First-principles data

VN [P63mc], on the lattice of MoN by PBEsol => mean nearest-neighbor separation 2.127 Å, mean distance d_avg of the 6 nearest atoms from the V site 2.161 Å
ordered GaP0.5As0.5 [Pmn21] by PBEsol => hole effective mass (harmonic mean over directions) 0.153 m₀, polycrystalline shear modulus in the Voigt-Reuss-Hill approximation 48.09 GPa, Young's modulus E in the Hill approximation 119.4 GPa, ν_VRH 0.241, Vickers hardness (empirical model) 7.262 GPa
Cd6S5Se [P3m1] by r2SCAN => enthalpy of formation -0.81 eV atom⁻¹
CuAu-ordered InGaP2 [P-4m2] by PBEsol => length of lattice vector a 3.988 Å, unit-cell parameter c 5.690 Å, density 4.522 g cm⁻³, mean nearest-neighbor separation 2.417 Å, shortest In nearest-neighbour distance 2.522 Å, distance from In to its farthest first-shell neighbor 2.522 Å
Cu3CoNi2P3 [Amm2], (010) plane strained biaxially by -1% by PBE => V/N 11.8 Å^3/atom
TiSiO4 [Ima2], at 3 GPa by PBE => calculated Eg 4.00 eV
Ir3Co7 [P3m1], +1% biaxial strain in the (0001) plane, other dimensions held by PET-OMat-S (machine-learned potential) => E(ε) − E(0) 3.919 meV atom⁻¹, average in-plane stress (σxx + σyy)/2 (tensile > 0) 5.016 GPa
TeSe3 [P4/mmm], ε = +1.6% along [001], all other strain components zero by PBEsol (remark: doubtful) => average Fermi velocity 12.24 10⁵ m/s, E(ε) − E(0) 2.053 meV atom⁻¹
CuAlO2 [P3m1] by MACE-MPA-0 (machine-learned potential) => bulk modulus B0 93 GPa; vs lab value: CuAlO2 (R-3m): bulk modulus = 200 GPa (high-pressure X-ray diffraction)
Li2TiO3 [C2/m], C2/m order with 39% unlike pairs by SevenNet-l3i5 (machine-learned potential) => V/N 10.2 Å^3/atom; vs lab value: Li2TiO3 (C2/c): volume = 8.86 Å³/atom (diffraction)
HfPtS4 [P2/m], under biaxial strain of +1.5% in the (100) plane, other dimensions fixed by HSE06@PBE => calculated Eg 1.44 eV
VSnS4, 2D form by PBEsol => D(E) averaged from about 0.2 eV below to about 0.2 eV above EF 0.425 states/eV per atom, DOS spin polarization near EF 50.20 %, maximum spin magnetic moment on a single atom 0.623 μ_B